Benchmark for beta-K2SO4-type K2SeO4

Density. Calculations give 3.2 g/cm³ with r2SCAN+rVV10 and 3.1 g/cm³ with DFT (r2SCAN). Experiment gives 3066 kg/m³, or 3.066 g/cm³ (orthorhombic, 298 K).

Volume. Calculations give 16.39 Å³/atom with r2SCAN+rVV10 and 16.9 Å³/atom with DFT (r2SCAN). Measurements give 17.19 Å³/atom (diffraction).

Formation energy. Calculations give -1.596 eV/atom with r2SCAN+rVV10 and -1.55 eV/atom with DFT (r2SCAN). Measurements give -1121.3 kJ/mol, or -1.6602 eV/atom (formation enthalpy, 298.15 K, reaction calorimetry), -1110 kJ/mol, or -1.643 eV/atom (formation enthalpy, 298 K) and -1110 kJ/mol, or -1.6435 eV/atom (formation enthalpy, 298 K).